{"compound": "NaW2O2Br6", "space_group": "Immm", "method": "optB86b-vdW", "formation energy per atom [eV/atom]": -1.19}
{"compound": "CsICl2", "space_group": "R-3m", "method": "GGA-PBE", "formation energy per atom [eV/atom]": -1.16, "measured": "formation enthalpy -511 kJ/mol (powder, reaction calorimetry with aqueous silver nitrate)"}